Simulation summary

| Formula | Space group | System | Theory | Remark | Result | measured |
|---|---|---|---|---|---|---|
| GaSb-I | - | - | DFT-PBEsol | - | V/N 28.5 Å³/atom | - |
| zincblende BP | - | +1.5% biaxial strain in the (001) plane | PBE0 | - | theoretical smallest direct gap 4.838 eV | BP (F-43m): smallest direct gap 4.25 eV (film, photo- and electroreflectance) |
| antifluorite Na$_{2}$O | - | at 2.5 GPa | DFT-PBEsol | without LO-TO splitting | highest optical phonon frequency at Γ 311 cm⁻¹ | - |
| Li2CuGe | F-43m | - | PET-OMat-S (machine-learned potential) | - | V/N 13.2 Å³/atom | - |
| HfPtSi | F$\bar{4}$3m | - | SevenNet-l3i5 (machine-learned potential) | without LO-TO splitting | highest optical phonon frequency at Γ 232 cm⁻¹ | - |
| wurtzite MgTe | - | - | revPBE+D3(BJ) | - | V/N 32.3 Å³/atom | volume 32.42 Å³/atom (diffraction) |
| C54 TiSi2 | Fddd | at 4 GPa | PET-OMAD-S (machine-learned potential) | - | G$_{VRH}$ 108.3 GPa; Hill-averaged Young's modulus 263.9 GPa; isotropic Poisson ratio (VRH) 0.218; polycrystalline longitudinal sound velocity 8.364 km s⁻¹; S-wave velocity of the polycrystalline material 5.022 km s⁻¹; Debye temperature derived from elastic moduli 696.2 K | TiSi2 (Fddd): longitudinal speed of sound 8.63 km/s (at room temperature, from the elastic constants, on a single crystal); TiSi2 (Fddd) at ambient pressure: shear modulus 115 GPa, Poisson's ratio 0.24, transverse speed of sound 5.345 km/s (single crystal, Hill average of Nakamura's measured single-crystal elastic constants), Debye temperature 727 K (single crystal, from elastic constants, Hill average of Nakamura's measured single-crystal elastic constants); TiSi2 (orthorhombic, Fddd) at ambient pressure: Young's modulus 270 GPa |
| L12 TaCo$_{3}$ | Pm$\bar{3}$m | - | DFT-PBEsol | - | theoretical density 12.87 g/cm3; average nearest-neighbor distance 2.537 angstrom; a-axis lattice constant 3.587 angstrom; average Co-site bond length (12 nearest neighbors) 2.537 angstrom | density 12.25 g/cm³ (α, Cu3Au type, X-ray density, metastable phase, X-ray diffraction), a = 3.61 Å (α cP4) |
| hcp Ru | - | at 3 GPa | DFT (LDA) | without LO-TO splitting | highest optical phonon frequency at Γ 275 cm⁻¹ | - |
| PtRuAgAl | F$\bar{4}$3m | - | revTPSS | - | theoretical electronic band gap 0.00 eV | - |
| MgZnSe2 | P3m1 | - | DFT-PBEsol | - | V/N 24.3 Å³/atom | - |
| alpha-WC | - | +2.25% biaxial strain in the (10-10) plane | DFT (r2SCAN) | - | density of electronic states g(E) within roughly 0.2 eV on either side of the Fermi level 0.117 states/eV per atom; Drude ħω_p (rms average over x, y and z) 2.958 eV; ρ$_{0λ}$ averaged over transport directions 33.65 10⁻¹⁶ Ω m²; strain-induced change in total energy 29.18 meV atom⁻¹; mean in-plane stress σ$_{∥}$ (positive = tensile) 19.17 GPa | - |
| B1 ZrC | - | +3.38% shear strain between [110] and [001] | DFT (r2SCAN) | - | electron-phonon coupling parameter 0.194; mean free path l$_{e}$ of conduction electrons at 300 K 20.67 nm | - |
| WMoC$_{2}$ | P$\bar{6}$m2 | - | DFT-PBE | - | density of electronic states g(E) within roughly 0.2 eV on either side of the Fermi level 0.182 states/eV per atom; average electron speed at the Fermi level 5.252 10⁵ m/s | - |
| zincblende BeTe | - | - | DFT-PBEsol | - | G$_{VRH}$ 41.33 GPa; Hill-averaged Young's modulus 101.2 GPa; elastic constant C$_{11}$ 101.6 GPa; elastic constant C$_{12}$ 40.85 GPa; elastic constant C$_{44}$ 50.80 GPa | BeTe (F-43m): C11 89 GPa (film, Raman frequencies of folded acoustic phonons) |
| C15 YIr2 | Fd-3m | - | DFT (r2SCAN) | - | density of electronic states g(E) within roughly 0.2 eV on either side of the Fermi level 0.563 states/eV per atom; Drude ħω_p (rms average over x, y and z) 2.553 eV; ρ$_{0λ}$ averaged over transport directions 25.11 10⁻¹⁶ Ω m² | - |
| 2H-SiC | P63mc | +1% biaxial strain in the (10-10) plane | DFT-PBE | - | strain-induced change in total energy 2.963 meV atom⁻¹; mean in-plane stress σ$_{∥}$ (positive = tensile) 5.209 GPa | - |
| 3R-CaSi$_{2}$ | - | at 1 GPa | DFT (r2SCAN) | - | V/N 22.1 Å³/atom | CaSi2 (P-3m1) at ambient pressure: volume 22.25 Å³/atom (diffraction) |
| Na3ScIn2S6 | C2/m | - | revTPSS | doubtful: it includes the strain energy of another functional's geometry | heat of formation -1.22 eV atom⁻¹ | - |
| ZrPtGe | F$\bar{4}$3m | at 12 GPa | HSE06@PBE | - | theoretical electronic band gap 1.59 eV | - |
| wurtzite MgSe | P63mc | +2% biaxial strain in the (0001) plane, other dimensions held | DFT-PBEsol | - | theoretical electronic band gap 2.29 eV | unstrained MgSe (zincblende, F-43m): band gap 4.0 eV |
| Hf3TiN4 | Pm-3m | - | PET-OMAD-S (machine-learned potential) | - | V/N 10.9 Å³/atom | - |
| zincblende InP | F$\bar{4}$3m | - | mBJ | - | theoretical smallest direct gap 1.619 eV | band gap 1.35 eV (300 K) |
| w-BN | P6$_{3}$mc | -3.6% biaxial strain in the (10-10) plane, other dimensions held | non-SCC DFTB (tight binding) | - | theoretical smallest direct gap 8.619 eV | BN (hexagonal (h-BN), P63/mmc): smallest direct gap 6.45 eV (film, doped, 300 K, photocurrent excitation spectroscopy) |
| cubic perovskite KTaO$_{3}$ | - | - | HSE06@PBE | - | theoretical electronic band gap 3.91 eV | band gap 3.6 eV (perovskite) |
| Ba$_{4}$Se$_{3}$S | Pm$\bar{3}$m | - | PET-OMAD-S (machine-learned potential) | - | G$_{VRH}$ 21.25 GPa; Hill-averaged Young's modulus 54.11 GPa; highest Γ-point phonon frequency of the simulation cell 128.6 cm⁻¹; E$_{mix}$ (ref. BaS and BaSe, both Fm$\bar{3}$m) 8.392 meV atom⁻¹; isotropic Poisson ratio (VRH) 0.273; polycrystalline longitudinal sound velocity 3.718 km s⁻¹ | - |
| Nb3TaN4 | P-6m2 | - | PET-OMat-S (machine-learned potential) | - | G$_{VRH}$ 177.0 GPa; Hill-averaged Young's modulus 450.8 GPa; elastic constant C$_{11}$ 555.9 GPa; elastic constant C$_{12}$ 233.1 GPa; elastic constant C$_{13}$ 197.2 GPa; elastic constant C$_{33}$ 614.6 GPa | - |
| KMgH3 | Pm-3m | -2.25% uniaxial strain along [111] | DFT-PBEsol | - | B$_{0}$ 40 GPa | - |
| Cd$_{2}$SSe | P$\bar{4}$m2 | -1.6% biaxial strain in the (001) plane | DFT-PBEsol | - | V/N 26.2 Å³/atom | - |
| VNbC | P3m1 | - | DFT (r2SCAN) | doubtful | Drude ħω_p (rms average over x, y and z) 2.818 eV; Drude plasma energy ħω_p along the c axis 3.037 eV; (ρλ)_c 20.93 10⁻¹⁶ Ω m² | - |
| ZrHfO4 | I41/a | - | DFT-PBE | doubtful | direction-averaged hole mass m$_{h}$ (harmonic mean) 1.305 m0 | - |
| AgGaSn | R3m | - | DFT (r2SCAN) | - | density of electronic states g(E) within roughly 0.2 eV on either side of the Fermi level 0.365 states/eV per atom; average electron speed at the Fermi level 10.73 10⁵ m/s | - |